At the MACE-MPA-0 (machine-learned potential) level, hexagonal CrSi$_2$ shows a shear modulus (Hill average) of 138.7 GPa, a Young's modulus (Hill average) of 339.7 GPa, an elastic constant C11 of 365.0 GPa, an elastic constant C12 of 84.41 GPa, an elastic constant C13 of 136.0 GPa and an elastic constant C33 of 424.6 GPa. Experiment gives it a shear modulus of 153.3 GPa (single crystal), a Young's modulus of 354.6 GPa, a C11 of 372.2 GPa (single crystal), a C12 of 45.3 GPa (single crystal), a C13 of 82.6 GPa (single crystal) and a C33 of 385.2 GPa (single crystal).
At the GFN1-xTB (tight binding) level, NbRu$_3$O$_8$ (space group Cmmm, No. 65) shows a shear modulus (Hill average) of 62.70 GPa and a Young's modulus (Hill average) of 165.1 GPa.
At the GGA-PBE level, wurtzite HgS (remark: doubtful) shows a shear modulus (Hill average) of 14.85 GPa, a Young's modulus (Hill average) of 40.53 GPa, an elastic constant C11 of 71.85 GPa, an elastic constant C12 of 44.66 GPa, an elastic constant C13 of 34.08 GPa and an elastic constant C33 of 80.90 GPa.
According to MACE-MPA-0 (machine-learned potential), Ba$_2$PbSnO$_6$ (space group P4/mmm, No. 123) has a shear modulus (Hill average) of 65.27 GPa, a Young's modulus (Hill average) of 164.3 GPa, an elastic constant C11 of 214.6 GPa, an elastic constant C12 of 66.40 GPa, an elastic constant C13 of 61.42 GPa and an elastic constant C33 of 212.1 GPa.
According to MACE-MPA-0 (machine-learned potential), TiBi$_2$AlO$_6$ (space group R3, No. 146) has a shear modulus (Hill average) of 42.57 GPa, a Young's modulus (Hill average) of 113.6 GPa, an elastic constant C11 of 210.3 GPa, an elastic constant C12 of 121.5 GPa, an elastic constant C13 of 63.24 GPa and an elastic constant C33 of 148.2 GPa.
At the MACE-MPA-0 (machine-learned potential) level, Th2InH4 (space group I4/mcm) (on the lattice of Th2AlH4) shows a shear modulus (Hill average) of 61.46 GPa, a Young's modulus (Hill average) of 157.7 GPa, an elastic constant C11 of 190.0 GPa, an elastic constant C12 of 80.79 GPa, an elastic constant C13 of 82.81 GPa and an elastic constant C33 of 221.9 GPa.
At the GGA-PBEsol level, zinc-blende GaN (space group F-43m) shows a shear modulus (Hill average) of 105.4 GPa, a Young's modulus (Hill average) of 266.7 GPa, an elastic constant C11 of 270.8 GPa, an elastic constant C12 of 148.6 GPa and an elastic constant C44 of 151.8 GPa. Experiment gives it a C11 of 285 GPa (4.7 K, picosecond acoustics). Experiment gives GaN (F-43m) a Young's modulus of 293 GPa (film, Berkovich nanoindentation), a C12 of 149 GPa (film, 515 nm, 295 K, surface Brillouin scattering) and a C44 of 157.7 GPa (film, 515 nm, 295 K, surface Brillouin scattering). Experiment gives GaN (P63mc) a shear modulus of 118 GPa.
At the MACE-MPA-0 (machine-learned potential) level, monoclinic Y2O3 (space group C2/m) shows a shear modulus (Hill average) of 62.00 GPa, a Young's modulus (Hill average) of 162.6 GPa, an energy relative to the Ia-3 structure of 49.53 meV/atom, a Poisson's ratio (Hill average) of 0.311, a longitudinal speed of sound in a polycrystal of 6.528 km/s and a transverse speed of sound in a polycrystal of 3.417 km/s. As measured, Y2O3 (Ia-3) has a shear modulus of 67 GPa, a Young's modulus of 180 GPa (ceramic, 298 K, extrapolated to zero porosity), a Poisson's ratio of 0.31 (ceramic) and a transverse speed of sound of 3.712 km/s (polycrystal, 99.7% dense, ultrasonic). As measured, Y2O3 (cubic, Ia-3) has a longitudinal speed of sound of 6.66 km/s (polycrystal, 298 K, resonance).
According to DFT-LDA, diamond (C) (external pressure of 1.5 GPa) has a shear modulus (Hill average) of 548.0 GPa, a Young's modulus (Hill average) of 1187 GPa, an elastic constant C11 of 1115 GPa, an elastic constant C12 of 154.9 GPa and an elastic constant C44 of 598.7 GPa. When C (Fd-3m) at ambient pressure is measured, the shear modulus is 535.7 GPa (295 K, Voigt-Reuss-Hill average of measured elastic constants). When C (cubic, Fd-3m) at ambient pressure is measured, the C11 is 1076.4 GPa (298 K) and the C12 is 125 GPa (single crystal). When C (diamond, Fd-3m) at ambient pressure is measured, the Young's modulus is 1141 GPa (indenter tip) and the C44 is 577 GPa (293 K).
According to GGA-PBEsol, wurtzite CdTe (space group P6$_3$mc, No. 186) has a shear modulus (Hill average) of 14.10 GPa, a Young's modulus (Hill average) of 38.04 GPa, an elastic constant C11 of 61.81 GPa, an elastic constant C12 of 34.71 GPa and an elastic constant C13 of 28.16 GPa. When CdTe (F-43m) is measured, the shear modulus is 13.9 GPa (polycrystal). When CdTe (zincblende, F-43m) is measured, the Young's modulus is 37 GPa.
According to SevenNet-l3i5 (machine-learned potential), In$_4$SbAs$_3$ (space group P$\bar{4}$3m, No. 215) has a shear modulus (Hill average) of 18.39 GPa, a Young's modulus (Hill average) of 48.30 GPa, an elastic constant C11 of 61.82 GPa, an elastic constant C12 of 33.69 GPa, an elastic constant C44 of 22.01 GPa and a Poisson's ratio (Hill average) of 0.313.
According to PET-OMat-S (machine-learned potential), FePtNi (space group P3m1, No. 156) has a shear modulus (Hill average) of 83.63 GPa, a Young's modulus (Hill average) of 219.4 GPa, an elastic constant C11 of 332.3 GPa, an elastic constant C12 of 143.2 GPa, an elastic constant C13 of 112.5 GPa and an elastic constant C33 of 346.6 GPa.
According to Stillinger-Weber (force field), CdHgSeTe (space group P3m1, No. 156) has a shear modulus (Hill average) of 19.50 GPa, a Young's modulus (Hill average) of 51.35 GPa, an elastic constant C11 of 74.45 GPa, an elastic constant C12 of 35.41 GPa, an elastic constant C13 of 30.76 GPa and an elastic constant C33 of 77.16 GPa.
At the PET-MAD-S 1.6 (machine-learned potential) level, Hg$_5$S$_3$Se$_2$ (space group R3m, No. 160) shows a shear modulus (Hill average) of 12.97 GPa, a Young's modulus (Hill average) of 35.84 GPa, an elastic constant C11 of 68.56 GPa, an elastic constant C12 of 44.30 GPa, an elastic constant C13 of 36.55 GPa and an elastic constant C33 of 80.97 GPa.
According to SevenNet-0 (machine-learned potential), trigonal Te (space group P3$_2$21, No. 154) (remark: doubtful: it relaxed to a cell whose proportions differ from the given one's by over 8%) has a shear modulus (Hill average) of 8.79 GPa, a Young's modulus (Hill average) of 24.98 GPa, an elastic constant C11 of 69.34 GPa, an elastic constant C12 of 44.15 GPa, an elastic constant C44 of 6.89 GPa and a Poisson's ratio (Hill average) of 0.421. Measurements on Te (P3221) find a shear modulus of 15.5 GPa (trigonal, polycrystal, 293 K), a Young's modulus of 41.369 GPa, a C11 of 33 GPa (single crystal), a C12 of 9.1 GPa (single crystal), a C44 of 31.8 GPa (single crystal) and a Poisson's ratio of 0.33 (hexagonal).
According to PET-MAD-S 1.6 (machine-learned potential), Hf$_3$CN$_2$ (space group C2/m, No. 12) has a shear modulus (Hill average) of 156.3 GPa, a Young's modulus (Hill average) of 379.2 GPa, a Poisson's ratio (Hill average) of 0.213, a longitudinal speed of sound in a polycrystal of 5.670 km/s, a transverse speed of sound in a polycrystal of 3.422 km/s and an elastic Debye temperature of 492.9 K.
According to BLYP, cubic perovskite BaTiO$_3$ has a shear modulus (Hill average) of 98.86 GPa, a Young's modulus (Hill average) of 244.1 GPa, an elastic constant C11 of 259.6 GPa, an elastic constant C12 of 99.84 GPa and an elastic constant C44 of 114.0 GPa. In experiments on it, the Young's modulus is 120 GPa (cubic, ceramic, above Tc), the C11 is 214 GPa (cubic), the C12 is 140 GPa (cubic) and the C44 is 108 GPa (cubic, single crystal, paraelectric phase). In experiments on BaTiO3 (tetragonal, P4mm), the shear modulus is 67 GPa (polycrystal, 293 K, isotropic average from single-crystal data).
According to MACE-MPA-0 (machine-learned potential), K$_2$Sb$_2$TiS$_6$ (space group P$\bar{3}$, No. 147) has a shear modulus (Hill average) of 13.10 GPa, a Young's modulus (Hill average) of 34.50 GPa, an elastic constant C11 of 66.64 GPa, an elastic constant C12 of 31.59 GPa, an elastic constant C13 of 13.85 GPa and an elastic constant C33 of 43.50 GPa.
At the SevenNet-0 (machine-learned potential) level, MoCrNi$_2$ (space group P4/mmm, No. 123) shows a shear modulus (Hill average) of 76.38 GPa, a Young's modulus (Hill average) of 209.3 GPa, an elastic constant C11 of 420.3 GPa, an elastic constant C12 of 178.4 GPa, an elastic constant C13 of 220.0 GPa and an elastic constant C33 of 346.6 GPa.
According to MACE-MPA-0 (machine-learned potential), CrMoN$_2$ (space group R$\bar{3}$m, No. 166) (remark: not the ground state) has a shear modulus (Hill average) of 87.94 GPa, a Young's modulus (Hill average) of 232.8 GPa, an elastic constant C11 of 378.9 GPa, an elastic constant C12 of 172.4 GPa, an elastic constant C13 of 161.7 GPa and an elastic constant C33 of 266.1 GPa.
At the PET-OMat-S (machine-learned potential) level, cubic PbCo₃N (space group #221) shows a shear modulus (Hill average) of 65.26 GPa, a Young's modulus (Hill average) of 170.3 GPa, an elastic constant C11 of 227.5 GPa, an elastic constant C12 of 104.3 GPa, an elastic constant C44 of 67.80 GPa and a Poisson's ratio (Hill average) of 0.305.
At the GGA-PBE level, 3C-GaP shows a shear modulus (Hill average) of 51.30 GPa, a Young's modulus (Hill average) of 125.7 GPa, an elastic constant C11 of 124.8 GPa, an elastic constant C12 of 52.04 GPa and an elastic constant C44 of 64.56 GPa. In experiments on GaP (F-43m), the shear modulus is 56 GPa (polycrystal, 298 K), the Young's modulus is 139 GPa (polycrystal, 298 K), the C11 is 141.2 GPa (cubic ZnS structure), the C12 is 62.53 GPa (single crystal, 300 K) and the C44 is 70.5 GPa (single crystal, 298 K).
According to PET-OMAD-S (machine-learned potential), SnGe$_3$Se$_4$ (space group Cm, No. 8) has a shear modulus (Hill average) of 24.43 GPa and a Young's modulus (Hill average) of 62.21 GPa.
According to SevenNet-0+D3(BJ) (machine-learned potential), rhombohedral Al₄TeSeS₂ (space group R3m) has a shear modulus (Hill average) of 12.08 GPa, a Young's modulus (Hill average) of 31.10 GPa, an elastic constant C11 of 52.03 GPa, an elastic constant C12 of 14.86 GPa, an elastic constant C13 of 11.24 GPa and an elastic constant C33 of 42.08 GPa.